Calculated properties

PBEsol+SOC run on α-oxygen (O), +2% uniaxial strain along [010] finished: highest spin magnetic moment among all atomic sites = 0.806 μ_B, maximum absolute site-resolved orbital moment m_orb = 0.001 μ_B
r²SCAN+D4 run on C6H8Cl6Cu2N4 (P-1), -2.4% biaxial strain in the (001) plane (remark: not the ground state) finished: highest spin magnetic moment among all atomic sites = 0.582 μ_B
DD-RSH-CAM run on MnTiCl6 (R-3), +1.12% shear strain between [11-20] and [0001] finished: highest spin magnetic moment among all atomic sites = 4.670 μ_B
HSE06 run on Ca2LaRuO6 (P-1) (remark: doubtful) finished: highest spin magnetic moment among all atomic sites = 2.232 μ_B
PBE0-1/3 run on NaTbS2 (R-3m) finished: highest spin magnetic moment among all atomic sites = 5.910 μ_B
vdW-DF-cx run on TiMn2Pt (P4/mmm), spins 90° spiral finished: highest spin magnetic moment among all atomic sites = 2.068 μ_B, E − E(FM start) = 4.148 meV per Mn atom
MS0 run on NpCl3 (neptunium trichloride) (P6_3/m), +1% uniaxial strain along [0001] finished: highest spin magnetic moment among all atomic sites = 3.972 μ_B, total energy per atom referenced to zero strain = 0.299 meV/atom, axial stress under uniaxial loading (tensile positive) = 0.402 GPa
HSE06 run on FeCl2 (iron(II) chloride) (P2_1) (remark: not the ground state) finished: highest spin magnetic moment among all atomic sites = 3.683 μ_B [lab value: FeCl2 (R-3m): ordered moment 4.5 μB (for Fe, neutron diffraction)]
HSE06 run on NaFeClBr3 (P1), on the lattice of AgFeClBr3 finished: highest spin magnetic moment among all atomic sites = 3.936 μ_B
r2SCAN run on Cr2AgSe4 (Fd-3m), spins up-up-down-down finished: highest spin magnetic moment among all atomic sites = 3.004 μ_B, E − E(FM start) = 107.4 meV per Cr atom
PBEsol run on Zr2TaMn3 (P4/mmm) (remark: doubtful) finished: highest spin magnetic moment among all atomic sites = 0.528 μ_B
LDA run on WNi7 (Fm-3m), +2.4% uniaxial strain along [111] (remark: doubtful) finished: highest spin magnetic moment among all atomic sites = 0.000 μ_B
PBEsol run on Mn2CuGe (P4/mmm), spins parallel finished: highest spin magnetic moment among all atomic sites = 2.502 μ_B, density of states within about 0.4 eV of the Fermi energy = 0.651 states/eV per atom, spin polarization around the Fermi energy = -9.24 %
r2SCAN run on KLiMnO2 (C2/m), spins alternating (010) planes finished: highest spin magnetic moment among all atomic sites = 4.360 μ_B, energy relative to the FM-initialized state = -0.11 meV per Mn atom
HISS run on C10H24Cu2N4O8 (P-1), at 2 GPa (remark: not the ground state) finished: highest spin magnetic moment among all atomic sites = 0.749 μ_B
r²SCAN+D3(BJ) run on Hf2TiO5 (Cmc21), at 4 GPa finished: highest spin magnetic moment among all atomic sites = 1.295 μ_B
r2SCAN run on CrCdO6I (P-31c) finished: highest spin magnetic moment among all atomic sites = 2.804 μ_B, energy per atom referenced to the P312 atomic arrangement = -1.794 meV/atom
TASK run on Mg2Mn2S3Se (Cm), +3% uniaxial strain along [001] finished: highest spin magnetic moment among all atomic sites = 4.514 μ_B
HSE06 run on CsCrAs2S7 (C2), on the lattice of CsCrP2S7 finished: highest spin magnetic moment among all atomic sites = 2.912 μ_B
LDA run on MnBiO4 (I4_1/amd), spins up-down-up-down finished: highest spin magnetic moment among all atomic sites = 1.513 μ_B, E − E(FM start) = 7.045 meV per Mn atom
LDA+U+SOC run on HoBi2O4Cl (P4/mmm) finished: highest spin magnetic moment among all atomic sites = 3.793 μ_B, maximum absolute site-resolved orbital moment m_orb = 5.029 μ_B
RS-DDH run on BeMnO2 (I-42d), on the lattice of BeCdO2 finished: highest spin magnetic moment among all atomic sites = 4.546 μ_B
PBEsol run on Na2FeSnSe4 (I-4) (remark: not the ground state) finished: highest spin magnetic moment among all atomic sites = 3.138 μ_B
PBE0-1/3 run on Cs2LiCrF6 (P-3m1) finished: highest spin magnetic moment among all atomic sites = 2.865 μ_B
r2SCAN run on CoRuF6 (P312) finished: highest spin magnetic moment among all atomic sites = 2.823 μ_B
WC run on CuMoO4 (copper(II) molybdate) (Cmcm) finished: highest spin magnetic moment among all atomic sites = 0.588 μ_B
r2SCAN run on CsVAs2O7 (C2), +4.5% biaxial strain in the (010) plane, other dimensions held finished: highest spin magnetic moment among all atomic sites = 1.862 μ_B, total energy per atom referenced to zero strain = 15.24 meV/atom, average in-plane stress (σ_xx + σ_yy)/2 (tensile > 0) = 3.020 GPa
r2SCAN run on LiErNiSn (F-43m) finished: highest spin magnetic moment among all atomic sites = 2.870 μ_B
LDA+U run on C16H28CuN2O2 (C2/c), -2.25% biaxial strain in the (100) plane finished: highest spin magnetic moment among all atomic sites = 0.589 μ_B
r2SCAN run on gamma-manganese monosulfide, at 1 GPa (remark: not the ground state) finished: highest spin magnetic moment among all atomic sites = 4.372 μ_B [lab value: MnS (wurtzite, P63mc) at ambient pressure: ordered moment 5 μB (for Mn)]
LDA run on Pb3HfTiMnO9 (P3m1) finished: highest spin magnetic moment among all atomic sites = 2.570 μ_B
r2SCAN run on BaOsF6 (R-3m), at 10 GPa (remark: doubtful: the result may have an error that comes from the set-up or the analysis) finished: highest spin magnetic moment among all atomic sites = 1.187 μ_B